Calculated properties

We ran DFT (r2SCAN) on Ca2CdO3 in P-3m1 (remark: without LO-TO splitting) and found that its highest optical phonon frequency at Γ is 506 cm-1.

When TiPtPd2 in P4/mmm (on the lattice of HfPtPd2) is calculated with DFT (LDA) (remark: without LO-TO splitting), the highest optical phonon frequency at Γ is 187 cm-1.

When BaSrS2O8 in R-3 (at 15 GPa) is calculated with hybrid DFT (HSE06) (remark: without LO-TO splitting), the highest optical phonon frequency at Γ is 1228 cm-1.

When Ti2Bi in I4/mmm is calculated with DFT (PBEsol) (remark: without LO-TO splitting), the highest optical phonon frequency at Γ is 272 cm-1.

When AlB2-type chromium diboride in P6/mmm (+2.25% biaxial strain in the (11-20) plane) is calculated with hybrid DFT (HSE06) (remark: without LO-TO splitting), the highest optical phonon frequency at Γ is 921 cm-1.

We ran DFT (r2SCAN) on Hf2SiO in P6_3/mmc (remark: without LO-TO splitting) and found that its highest optical phonon frequency at Γ is 458 cm-1.

When ordered CdSe0.5Te0.5 in I-42d is calculated with PET-OMat-S (machine-learned potential) (remark: without LO-TO splitting), the highest optical phonon frequency at Γ is 167 cm-1.

We ran PET-OMat-S (machine-learned potential) on SrCdIn in C2/m (remark: without LO-TO splitting) and found that its highest optical phonon frequency at Γ is 129 cm-1.

When AgInGeSe4 in I-4 (+1.5% uniaxial strain along [001]) is calculated with DFT (r2SCAN) (remark: without LO-TO splitting), the highest optical phonon frequency at Γ is 272 cm-1.

When Mg2GeSe4 in Fd-3m (at 4.5 GPa) is calculated with BLYP (remark: without LO-TO splitting), the highest optical phonon frequency at Γ is 304 cm-1.

We ran hybrid DFT (HSE06) on MgAc2O4 in I4/mmm (remark: without LO-TO splitting) and found that its highest optical phonon frequency at Γ is 661 cm-1.

We ran hybrid DFT (HSE06) on ZnS (zinc sulphide) in P3m1 (-0.5% biaxial strain in the (10-10) plane) (remark: without LO-TO splitting) and found that its highest optical phonon frequency at Γ is 346 cm-1. When unstrained ZnS (F-43m) is measured, the highest zone-centre phonon is 277.5 cm⁻¹ (16 K, Raman scattering).

When CuNiGe4 in R-3m is calculated with DFT (LDA) (remark: without LO-TO splitting), the highest optical phonon frequency at Γ is 206 cm-1.

We ran DFT (PBEsol) on TaNbCuAl3 in R3m (+2% uniaxial strain along [1-100], other dimensions held) (remark: without LO-TO splitting) and found that its highest optical phonon frequency at Γ is 526 cm-1.

When PdMgSn in F-43m is calculated with PET-OMAD-S (machine-learned potential) (remark: without LO-TO splitting), the highest optical phonon frequency at Γ is 227 cm-1.

We ran r2SCAN+D3(BJ) on FeS (iron(II) sulfide) in P4/nmm (+2% uniaxial strain along [100], other dimensions held) (remark: without LO-TO splitting) and found that its highest optical phonon frequency at Γ is 419 cm-1.

When ordered Ge0.625Si0.375 in Cm (-2% biaxial strain in the (010) plane) is calculated with GFN1-xTB (tight binding) (remark: without LO-TO splitting), the highest optical phonon frequency at Γ is 349 cm-1.

When ThSeF2 in Pmmn (on the lattice of ThSF2) is calculated with DFT (r2SCAN) (remark: without LO-TO splitting), the highest optical phonon frequency at Γ is 424 cm-1.

When ordered In0.25Al0.75Sb in I-42m (+2% biaxial strain in the (100) plane) is calculated with DFT (PBEsol) (remark: without LO-TO splitting), the highest optical phonon frequency at Γ is 317 cm-1.

We ran PET-MAD-S 1.6 (machine-learned potential) on CsRb2NaF4 in Imm2 (remark: without LO-TO splitting) and found that its highest optical phonon frequency at Γ is 320 cm-1.

We ran DFT (r2SCAN) on LaFe2Ge2 in I4/mmm (remark: without LO-TO splitting) and found that its highest optical phonon frequency at Γ is 317 cm-1.

We ran DFT (r2SCAN) on CsLiCdO2 in C2/m (remark: without LO-TO splitting) and found that its highest optical phonon frequency at Γ is 498 cm-1.

We ran PET-OMAD-S (machine-learned potential) on B33 ZrPd (remark: without LO-TO splitting) and found that its highest optical phonon frequency at Γ is 185 cm-1.

When Zn6S3Se2Te in P3m1 (+1.5% biaxial strain in the (0001) plane) is calculated with DFT (r2SCAN) (remark: without LO-TO splitting), the highest optical phonon frequency at Γ is 327 cm-1.

When Ti4Pt4Sn3Si in Amm2 is calculated with DFT (PBEsol) (remark: without LO-TO splitting), the highest optical phonon frequency at Γ is 314 cm-1.

We ran rev-vdW-DF2 on YZrZn2 in Fm-3m (remark: without LO-TO splitting) and found that its highest optical phonon frequency at Γ is 188 cm-1.

We ran DFT (r2SCAN) on Fr2ZnF5 in P4/mmm (remark: without LO-TO splitting) and found that its highest optical phonon frequency at Γ is 470 cm-1.

We ran DFT (r2SCAN) on BaAg3Si in I4mm (remark: without LO-TO splitting) and found that its highest optical phonon frequency at Γ is 264 cm-1.

We ran DFT (PBEsol) on FeCu4S4 in I-42m (+1% uniaxial strain along [001]) (remark: without LO-TO splitting) and found that its highest optical phonon frequency at Γ is 373 cm-1.

When Zr3N2 in R-3m (at 1.5 GPa) is calculated with DFT (PBEsol) (remark: without LO-TO splitting), the highest optical phonon frequency at Γ is 498 cm-1.

We ran hybrid DFT (HSE06) on scheelite-type calcium molybdate (+0.5% biaxial strain in the (110) plane) (remark: without LO-TO splitting) and found that its highest optical phonon frequency at Γ is 926 cm-1. As measured, unstrained CaMoO4 (I41/a) has a highest zone-centre phonon of 877 cm⁻¹ (Raman spectroscopy).

We ran DFT (PBEsol) on Li5NBr2 in Immm (+2.25% shear strain between [010] and [100]) (remark: without LO-TO splitting) and found that its highest optical phonon frequency at Γ is 660 cm-1.